Calculated properties

| formula | symmetry | case | theory | remark | result | observed |
|---|---|---|---|---|---|---|
| Cs2PtF6 | P-3m1 | +1.5% shear strain between [1-100] and [11-20] | r²SCAN | - | mean distance to the nearest neighbour 2.217 Å; shortest distance from Pt to its first shell of neighbours 1.959 Å; longest distance from Pt to its first shell of neighbours 1.960 Å | - |
| VGe2 | P6222 | biaxially strained by +3.6% in the (11-20) plane, cell otherwise fixed | r²SCAN | - | mean distance to the nearest neighbour 2.657 Å; shortest distance from V to its first shell of neighbours 2.665 Å; longest distance from V to its first shell of neighbours 2.884 Å | - |
| CrSi2-type Al2W | - | under 4 GPa | SG4 | - | volume 14.8 Å³ per atom | - |
| rock-salt GaTe | - | - | HISS | - | calculated band gap 0.00 eV | GaTe (C2/m): band gap = 1.69 eV |
| SrP2 | P21/m | - | r²SCAN | - | energy of formation -0.85 eV per atom | - |
| CuCs2AsCl6 | Fm-3m | - | r²SCAN | - | bulk modulus 37 GPa | - |
| MnAcTeO6 | P-31m | - | r²SCAN | not the ground state | energy of formation -2.10 eV per atom | - |
| RhCo | P-3m1 | - | PET-OMat-S (machine-learned potential) | - | lowest optical phonon at the zone centre (negative if imaginary) 104.5 cm⁻¹ | - |